Au2CuBi (P4/mmm); MS0; average volume per atom 18.5 Å3/atom
MnFeNi6 (P4/mmm), at 8 GPa; MEAM (force field); average volume per atom 10.8 Å3/atom
Ba$_2$MgZnN (P4/mmm, #123); rev-vdW-DF2; average volume per atom 27.1 Å3/atom
LaBi$_2$O$_4$Cl (P4/mmm, #123), -0.5% (001) biaxial strain; CHGNet 0.3.0 (machine-learned potential); average volume per atom 18.3 Å3/atom
GeS2 (P42/nmc); PBEsol+D3(BJ) (remark: doubtful: it relaxed to a cell whose proportions differ from the given one's by over 8%); average volume per atom 20.8 Å3/atom; vs experiment: GeS2 (I-42d): volume = 22.88 Å³/atom (diffraction)
SrCaIr$_3$Rh (R-3m, #166), R-3m ordering, 75% unlike pairs; PET-OMat-S (machine-learned potential); average volume per atom 18.8 Å3/atom
Ba$_2$Sc$_2$S$_5$ (Ima2, #46); DFT (PBEsol); average volume per atom 26.6 Å3/atom
LaLuO3 (R-3c); SevenNet-l3i5+D3(BJ) (machine-learned potential); average volume per atom 14.5 Å3/atom
TiNb$_3$S$_6$Se$_2$ (R-3m, #166); PET-OMAD-S (machine-learned potential); average volume per atom 19.1 Å3/atom
Co3Al4 (I4/mmm); SevenNet-0 (machine-learned potential); average volume per atom 12.6 Å3/atom
LaZrNbO$_6$ (P-31c, #163); TM; average volume per atom 14.3 Å3/atom
MgWMn2B4 (Pmmm); OFR2; average volume per atom 9.6 Å3/atom
CoPd$_2$Cu$_3$Sn$_6$ (P3m1, #156); DFT (PBEsol); average volume per atom 18.4 Å3/atom
Pb5SnS5Se (Pm), -1% uniaxial strain along [100]; HSE06 hybrid DFT; average volume per atom 26.8 Å3/atom
LaZrCo$_2$Ge$_2$ (P-3m1, #164); r2SCAN meta-GGA; average volume per atom 18.4 Å3/atom
La$_3$SnC$_2$ (I4/mmm, #139); AM05; average volume per atom 24.2 Å3/atom
TaNi3 (Pmmn); r2SCAN meta-GGA; average volume per atom 12.0 Å3/atom; vs experiment: volume = 12.22 Å³/atom (diffraction)
octafluoronaphthalene (C$_{10}$F$_8$); PBEsol+D3(BJ); average volume per atom 11.2 Å3/atom; vs experiment: volume = 11.76 Å³/atom (100 K, diffraction)
Co$_3$Ag$_7$ (C2/m, #12); EAM (force field); average volume per atom 15.4 Å3/atom
Ni2PdIn2 (P3m1); HSE06 hybrid DFT; average volume per atom 16.5 Å3/atom
Mn$_2$Ru$_4$SiGe (P4/mmm, #123); r2SCAN meta-GGA; average volume per atom 13.0 Å3/atom
LaMo2Si2C (P4/mmm); vdW-DF2; average volume per atom 17.5 Å3/atom
Y$_3$In$_4$Al$_2$ (C2/m, #12); HSE06 hybrid DFT; average volume per atom 23.7 Å3/atom
tetrabromosilane (I-43m, #217), under an applied pressure of 0.5 GPa; r2SCAN+D3(BJ); average volume per atom 36.1 Å3/atom; vs experiment: SiBr4 (P21/c) at ambient pressure: volume = 33.91 Å³/atom (147 K, diffraction)